Calculations on ZrPdSb in Pnma, orthorhombic with Ziman's formula (on r²SCAN's electron-phonon coupling, with PBEsol's spin-orbit correction) yield a temperature coefficient of the phonon-limited resistivity at 300 K (r2SCAN, with any spin-orbit correction) of 0.347 % per K.
Calculations on SrSn₃Se₄(011̄8) in R3̄m, rhombohedral with r²SCAN+rVV10 yield a surface formation energy of 0.2 J/m^2.
Calculations on UPu₆O₁₂ in R3̄, rhombohedral with Meep, on r²SCAN yield a wire-grid polarisation extinction ratio for 248 nm light of 13.3 dB and a WGP transmission T (λ = 248 nm) of 63 %.
With r2SCAN meta-GGA, we obtain for Pd₂AsSe(110) in P2₁/c, monoclinic a work function φ of 5.0 eV.
Calculations on Mg₅In₃(110) in Fmmm, orthorhombic with r²SCAN+rVV10 yield a surface formation energy of 0.7 J/m^2.
With r²SCAN, from the optical spectrum, we obtain for Th₅Cu₆ in Cmmm, orthorhombic an intraband plasma frequency of 3.64 eV.
With r²SCAN+rVV10, we obtain for Li₂HgTl(101) in P4/mmm, tetragonal a surface formation energy of 0.7 J/m^2.
Calculations on Zn₂SnGeAs₄ in I4̄, tetragonal with AMSET without the carriers' screening of phonons (r²SCAN's bands fitted to HSE06's, with spin-orbit coupling) yield a thermoelectric power from AMSET for 10¹⁹ electrons/cm³ at 900 K of -169 μV K⁻¹, a Fröhlich scattering rate for electrons in the pristine material at 900 K of 14.3 per ps, a ratio of POP to total scattering rate for electrons in the pristine crystal at T = 900 K of 83 % and an electron conductivity σn at 900 K (10¹⁹ electrons/cm³, AMSET) of 700 S/cm.
With time-dependent r²SCAN, we obtain for SrVSe₃ in P2₁, monoclinic a main peak position of the TDDFT energy-loss function of 18.0 eV.
Calculations on YFe₂Al₁₀ in Cmcm, orthorhombic with DFT-LDA yield a net magnetization of 0.0 Bohr magnetons per atom.
Calculations on Rh₂Ge in Pnma, orthorhombic with G0W0@r²SCAN yield a G0W0 quasiparticle lifetime of electrons 2 eV above the Fermi level of 6.1 fs, a G₀W₀ IMFP for 2 eV electrons of 2.8 nm, a G₀W₀ IMFP for 5 eV electrons of 1.4 nm, an inelastic lifetime τ of 2 eV holes in the G0W0 approximation of 3.1 fs and a G0W0 hole inelastic mean free path at 2 eV of 0.5 nm.
Calculations on Sc₃Ni₄Ge₄(001) in Immm, orthorhombic (non-spin-polarized) with r2SCAN meta-GGA yield a surface formation energy of 1.6 J/m^2.
Calculations on KWSbO₆ in Ima2, orthorhombic with r2SCAN meta-GGA yield a bulk modulus B of 99 GPa.
Calculations on ZrTa₃B₄ in Pmm2, orthorhombic with r2SCAN meta-GGA yield a V/N of 12 Å3/atom.
With r2SCAN meta-GGA, we obtain for YAl2 in Fd-3m an E_f of -0.6 eV per atom. When it is measured, the formation enthalpy is -160.4 kJ/mol (Calvet calorimetry).
Calculations on hexagonal Li₂O₂ (temperature: 300) with HSE06 hybrid DFT yield a lattice thermal conductivity along the most conductive direction at 300 K from the Boltzmann transport equation with HSE06 of 5.25 W/m·K, an average lattice thermal conductivity without isotope scattering at 300 K from the Boltzmann transport equation using HSE06 of 5.01 W/m·K, a τ_4ph⁻¹/τ_tot⁻¹ for heat-carrying phonons at T = 300 K (HSE06, Boltzmann equation) of 23.0 %, a thermal-conductivity-weighted median phonon mean free path at 300 K from HSE06 BTE calculations of 4.2 nm, a κL along a at 300 K (HSE06, BTE) of 5.25 W/m·K and a b-axis lattice thermal conductivity at 300 K (HSE06, phonon BTE) of 5.25 W/m·K.